Computed values

formula, space group, case, measured, theory, remark, result
Cs₃KAu₄, "Pm3̄m, no. 221", at the lattice parameters of Cs₃RbAu₄, -, HSE06, -, calculated smallest direct gap 2.158 eV
Cs₂CaCd₂S₄, "C2/m, no. 12", -, -, PBEsol, -, aggregate shear-wave velocity VS 1.948 km s⁻¹; Debye temperature (elastic) 212.4 K
disodium telluride (Na₂Te), "P4/nmm, no. 129", -, -, SG4, -, calculated smallest direct gap 1.557 eV
Cd₂Zn₃Te₅, "R3m, no. 160", -, -, LDA, -, electron effective mass m* 0.06 m0
LaNi₂P₂, "I4/mmm, no. 139", biaxially strained by -1% in the (001) plane, unstrained LaNi2P2 (I4/mmm): volume = 15.47 Å³/atom (diffraction), PBEsol, -, V/N 14.8 A^3/atom
Ta3WSi2, Fmm2, -, -, PBEsol, -, V/N 15.4 A^3/atom
AgInSTe, "I2₁2₁2₁, no. 24", -, -, HSE06, -, E_form -0.46 eV per atom
CuHgTlTe₃, "Cm, no. 8", -, -, r²SCAN, -, volumetric mass density 7.197 g/cm3; ⟨dNN⟩ 2.669 Å; a 15.03 Å; b lattice parameter 4.521 Å; cell length c 6.386 Å; cell angle beta (conventional cell) 115.1 degrees
RbYO₂, "P6₃/mmc, no. 194", -, -, HSE06, -, calculated band-gap energy 5.34 eV
chalcopyrite CGSe, -, biaxially strained by +0.75% in the (110) plane, -, r²SCAN, -, εzz (z normal to the (110) plane) -0.538 %
AgAlF6, R-3, -, -, PBEsol, "doubtful: a missing or small moment may come from starting with too little spin, or none", wavenumber of the lowest-lying optical phonon at the Brillouin zone centre (negative if imaginary) -55.65 1/cm
TiZrMo4, F-43m, -, -, PBEsol, -, DOS within ~0.2 eV of EF 0.569 states/eV per atom
ZnIn₂SiP₄, "I4̄2m, no. 121", -, -, MACE-MPA-0+D3(BJ) (machine-learned potential), without LO-TO splitting, highest optical phonon frequency at Γ 421 1/cm
Ba2SrCa, F-43m, -, -, PBEsol, doubtful, dimensionless electron–phonon coupling λel-ph 0.345; electron mean free path λ (300 K) 3.956 nm
ScInTe₃, "Cmc2₁, no. 36", -, -, HSE06+D3(BJ), -, E_form -0.90 eV per atom
TiTeSe₂S₂, "P1̄, no. 2", -, -, rev-vdW-DF2, -, DOS within ~0.4 eV of EF 0.304 states/eV per atom
Ca₂OsO₆, "P3̄, no. 147", -, -, r²SCAN, -, total (electronic + ionic) dielectric constant 31.4
Ti₂HfRh₃, "P4/mmm, no. 123", -, -, SevenNet-l3i5 (machine-learned potential), without LO-TO splitting, highest optical phonon frequency at Γ 233 1/cm
tetrapalladium sulfide (Pd₄S), "P4̄2₁c, no. 114", -, "a = 5.115, c = 5.59 Å (tetragonal, Pd4Se type), density = 10.27 g/cm³ (single crystal, 298 K)", r²SCAN, -, a 5.150 Å; cell length c 5.616 Å; volumetric mass density 10.21 g/cm3; ⟨dNN⟩ 2.345 Å; mean S–neighbor distance (8 nearest neighbors) 2.415 Å
Na2HgBr4, Cmmm, -, -, PET-OMAD-S+D3(BJ) (machine-learned potential), -, VRH shear modulus G 9.39 GPa; aggregate Young's modulus Y (VRH) 23.68 GPa; Voigt-Reuss-Hill Poisson ratio ν_VRH 0.261; vL (polycrystal) 2.413 km s⁻¹; aggregate shear-wave velocity VS 1.373 km s⁻¹; Debye temperature (elastic) 151.6 K
BeHgZn₃S₃Te₂, "Cm, no. 8", -, -, r²SCAN, -, V/N 22.8 A^3/atom
Mg₂CdNd, "Fm3̄m, no. 225", -, -, HSE06, -, K0 88 GPa
P₂OSeS, "P1, no. 1", at the lattice parameters of As₂OSeS, -, PBEsol, without LO-TO splitting, highest optical phonon frequency at Γ 846 1/cm
MgMnAl, "Pmmm, no. 47", -, -, r²SCAN, doubtful, V/N 19.7 A^3/atom
InAl₅P₆, "C222, no. 21", -, -, HSE06, doubtful, electron effective mass m* 0.33 m0
InAl2NP2, P3m1, -, -, rSCAN, -, V/N 18.5 A^3/atom
CuBSSe, "I2₁2₁2₁, no. 24", -, -, PET-OMat-S (machine-learned potential), -, E_form -0.22 eV per atom
ZrAuCu₄, "F4̄3m, no. 216", biaxially strained by -1.6% in the (111) plane, -, r2SCAN+SOC, -, V/N 13.5 A^3/atom
La₂IrNi₂, "Immm, no. 71", -, -, r²SCAN, -, a 4.595 Å; b lattice parameter 4.943 Å; cell length c 8.662 Å; volumetric mass density 9.916 g/cm3; ⟨dNN⟩ 2.654 Å
Y₂Al, "I4/mcm, no. 140", -, -, PBEsol, -, V/N 27.2 A^3/atom
SbBP₂, "P3m1, no. 156", -, -, PBEsol, -, calculated band-gap energy 0.00 eV
Y₃Sc₂GaN₆, "C2/m, no. 12", -, -, DD-PBE0, -, calculated smallest direct gap 1.212 eV